Calculated properties

When WSSe (P3m1) is measured, the optical gap is 1.84 eV (film, 1 layer, photoluminescence band centre). According to HSE06@PBE, WSSe (Pm) has a calculated electronic band gap of 1.39 eV.